PBE predicts that PbFCl-type EuOCl (P4/nmm) has a site magnetic moment (max.) of 6.05 Bohr magnetons, a μ_0M of 1.28 T, an absolute spin polarisation at the Fermi level of 100 % and a min(E_non-FM) − E_FM of 8 meV per magnetic atom.
r²SCAN predicts that CdZnCr4Se8 (F-43m) has a site magnetic moment (max.) of 2.93 Bohr magnetons, a μ_0M of 0.46 T and a min(E_non-FM) − E_FM of 10 meV per magnetic atom.
r²SCAN gives CsAg2F5 (C2/c) a site magnetic moment (max.) of 0.42 Bohr magnetons, a μ_0M of 0.00 T and a min(E_non-FM) − E_FM of -49.9 meV per magnetic atom.
r²SCAN gives Ni2CoSe2 (C2) a site magnetic moment (max.) of 1.57 Bohr magnetons, a μ_0M of 0.00 T, an absolute spin polarisation at the Fermi level of 0.0 % and a min(E_non-FM) − E_FM of -88 meV per magnetic atom.
r2SCAN+U+rVV10 predicts that HgV2I4 (Fd-3m) has a site magnetic moment (max.) of 2.79 Bohr magnetons, a μ_0M of 0.27 T and a min(E_non-FM) − E_FM of 12.5 meV per magnetic atom.
r²SCAN gives Cu4O3 (I41/amd) a site magnetic moment (max.) of 0.57 Bohr magnetons, a μ_0M of 0.00 T and a min(E_non-FM) − E_FM of -31 meV per magnetic atom. In the lab, it shows an ordered moment of 0.46 μB (single crystal, for Cu, single-crystal neutron diffraction).
r2SCAN+U predicts that Tl2InCrF6 (Fm-3m) has a site magnetic moment (max.) of 2.43 Bohr magnetons, a μ_0M of 0.00 T and a min(E_non-FM) − E_FM of -2 meV per magnetic atom.
PBE gives Nb3Pd4Sb4 (P-43m) a site magnetic moment (max.) of 0.59 Bohr magnetons, a μ_0M of 0.13 T, an absolute spin polarisation at the Fermi level of 62 % and a min(E_non-FM) − E_FM of 28 meV per magnetic atom.
r²SCAN predicts that Mn2FeAuTe4 (P2221) has a site magnetic moment (max.) of 4.35 Bohr magnetons, a μ_0M of 0.00 T and a min(E_non-FM) − E_FM of -154 meV per magnetic atom.
PBE gives ScMoF6 (P4/mmm) a site magnetic moment (max.) of 1.59 Bohr magnetons, a μ_0M of 0.00 T and a min(E_non-FM) − E_FM of -179 meV per magnetic atom.
r2SCAN+U predicts that CrTiO3(OH) (Pmc2_1) has a site magnetic moment (max.) of 2.39 Bohr magnetons, a μ_0M of 0.00 T and a min(E_non-FM) − E_FM of -6 meV per magnetic atom.
PBE predicts that MgFe2Ge2 (I4/mmm) has a site magnetic moment (max.) of 1.81 Bohr magnetons, a μ_0M of 0.53 T, an absolute spin polarisation at the Fermi level of 15 % and a min(E_non-FM) − E_FM of 1 meV per magnetic atom.